Simulation summary

Within PET-OMAD-S (machine-learned potential), CsNbOBrCl₃ in No. 1 is found to have a volume of 28.5 Å^3/atom.

B3N2P in I-4m2 (+3% uniaxial strain along [100]) was studied in GFN1-xTB (tight binding), where its volume equals 8.0 Å^3/atom.

RaAlInTe4 in I222 was studied in DFT-PBEsol, where its volume equals 36.5 Å^3/atom.

Ti₂MoAl in No. 225 was studied in AM05, where its volume equals 15.6 Å^3/atom.

Within DFT (LDA), Zr₂AuGa in No. 123 is found to have a volume of 18.0 Å^3/atom.

When Nb5Ni (Fd-3m) at ambient pressure is measured, the volume is 16.44 Å³/atom (diffraction). Nb₅Ni in No. 65 (at 5 GPa) was studied in vdW-DF3-opt1, where its volume equals 16.0 Å^3/atom.

zinc-blende SnSi was studied in optB86b-vdW, where its volume equals 27.7 Å^3/atom.

Within mBEEF, VZrCN in No. 109 is found to have a volume of 10.7 Å^3/atom.

Within SevenNet-l3i5 (machine-learned potential), Zr₂CN in No. 99 is found to have a volume of 12.8 Å^3/atom.

Within hybrid DFT (HSE06), Mg₄PdSn in No. 97 is found to have a volume of 21.3 Å^3/atom.

LiZrSe2 in P-3m1 (+1.5% uniaxial strain along [0001]) was studied in HSEsol, where its volume equals 19.6 Å^3/atom.

Within SevenNet-l3i5 (machine-learned potential), Ta2Si3C5 in P3m1 (-0.75% uniaxial strain along [0001]) is found to have a volume of 11.9 Å^3/atom.